Compound & Space group & System & lab value & Theory & Remark & Result \\
\hline
F2 Fe1 O2 Sb1 & #15 & double counting: following, bands: pbesol, kelvin: 600 & - & PBEsol+DMFT at 600 K with no U on the anions, paramagnetic & - & paramagnetic DMFT band gap 2.78 eV; maximum persistent local magnetic moment along one axis in the paramagnetic state (DMFT) 4.68 μB; largest single-axis instantaneous local moment from dynamical mean-field theory 4.71 μB \\
Ge2 Hf1 Zn1 & #129 & - & - & r²SCAN & - & average volume per atom 16.9 Å3/atom \\
Mn1 Si6 V2 & #21 & - & - & r²SCAN & - & density 4.96 g/cm³; energy relative to competing phases 22 meV atom⁻¹; E$_{coh}$ 4.86 eV per atom; N(E$_F$) 0.24 per eV per atom \\
Al1 La3 Mg1 O8 Sr1 & #38 & - & - & HSE06 & - & net magnetization 0.00 μB per atom \\
Al4 Co25 & #217 & (100) slab & - & r²SCAN & - & surface energy per unit area 2.21 J/m^2 \\
anti-PbCl2-type rubidium sulfide & - & - & - & r²SCAN & - & modulus of rigidity (G) 7 GPa; elastic modulus (E) 19 GPa \\
Ni3 P2 Zr1 & #12 & - & - & r²SCAN & - & average volume per atom 12.5 Å3/atom \\
Ba2 O5 Se1 & #107 & - & - & HSE06 & - & calculated band-gap energy 3.86 eV \\
lithium orthoantimonate (Li$_3$SbO$_4$) & #13 & - & - & HSE06 & - & calculated smallest direct band-gap energy E$_g$,dir 5.25 eV \\
Al1 Ni3 O6 & #164 & - & - & r²SCAN & the magnetic order is undecided & largest atom-resolved magnetic moment 1.62 μB; net magnetization 0.36 T; modulus of the electron spin polarization P(E$_F$) 100 %; energy advantage of parallel spin alignment over the best alternative arrangement 1 meV per magnetic atom \\
S2 Sc3 & #166 & - & - & r²SCAN & - & net magnetization 0.17 μB per atom \\
bismuth arsenide (BiAs) & #160 & - & - & r2SCAN+rVV10 & - & E$_{form}$ -0.05 eV per atom \\
B4 Ca2 Rh5 & #69 & (010) slab & - & r²SCAN & - & work function Φ 3.15 eV \\
iron tungstate (FeWO$_4$) & #2 & - & FeWO4 (P2/c): volume = 11.13 Å³/atom (diffraction) & HSE06 & - & average volume per atom 11.2 Å3/atom \\
B2 Ta2 Ti1 & #127 & - & - & r²SCAN & - & E$_{form}$ -0.73 eV per atom \\
Mn1 O4 Sn1 & #65 & - & - & r2SCAN+U & the crystal is unstable & energy cost of O$_2$ loss 0.65 eV per molecule \\
cubic barium zirconate & #221 & - & - & HSE06 & - & net magnetization 0.00 μB per atom \\
F6 Li1 Rh1 Sr1 & #149 & - & - & HSE06 & - & calculated smallest direct band-gap energy E$_g$,dir 4.70 eV \\
thallium bismuth selenide (TlBiSe$_2$) & #166 & - & - & r2SCAN+rVV10 & - & average volume per atom 29.5 Å3/atom \\
Ir1 N2 Sr2 & #139 & - & - & r²SCAN & - & density 6.88 g/cm³; energy relative to competing phases -11 meV atom⁻¹; E$_{coh}$ 4.77 eV per atom; N(E$_F$) 0.47 per eV per atom \\
Al1 Cu1 Ni1 & #63 & - & - & r²SCAN & - & average volume per atom 11.7 Å3/atom \\
Fe1 Ga3 Mn2 & #12 & - & - & r²SCAN & - & density 7.57 g/cm³; energy relative to competing phases 5 meV atom⁻¹; E$_{coh}$ 3.47 eV per atom; N(E$_F$) 0.34 per eV per atom \\
Ge3 Li1 Sb1 Te5 & #8 & - & - & r²SCAN & - & E$_{form}$ -0.21 eV per atom \\
tetragonal yttrium phosphate & - & - & - & AFQMC on cohesion (with the RPA's size correction) & - & auxiliary-field QMC cohesive energy E$_{coh}$ 6.48 eV per atom; correlation share of E$_{coh}$ 32 % \\
Ruddlesden-Popper Sr$_2$FeO$_4$ & - & double counting: following, bands: pbesol, kelvin: 600 & - & PBEsol+DMFT at 600 K & - & magnetic-ion character at the poorer band edge in DMFT, set to 0 if gapless or if a wide band determines the gap 0.00 % \\
Mo2 O6 V1 & #136 & - & - & r2SCAN+U & - & density 5.70 g/cm³; energy relative to competing phases 14 meV atom⁻¹; N(E$_F$) 0.20 per eV per atom \\
Er1 Ge1 Ni1 Si2 & #65 & - & - & r²SCAN & - & density 7.18 g/cm³; energy relative to competing phases 19 meV atom⁻¹; N(E$_F$) 0.23 per eV per atom \\
Mn2 Pd5 Sn1 & #55 & (201) slab & - & r²SCAN & - & work function Φ 4.60 eV \\
bismuth arsenate (BiAsO$_4$) & #88 & (001) slab & - & r²SCAN & - & surface energy per unit area 0.61 J/m^2 \\
Mg8 O16 V5 & #1 & - & - & r²SCAN & - & E$_{form}$ -2.80 eV per atom \\
Au2 Sb3 & #166 & (10-17) slab & - & r2SCAN+rVV10 & perhaps lowered by a distortion & surface energy per unit area 0.70 J/m^2 \\
Na2 Pd1 S2 & #36 & - & - & HSE06+D3 & - & calculated band-gap energy 2.08 eV \\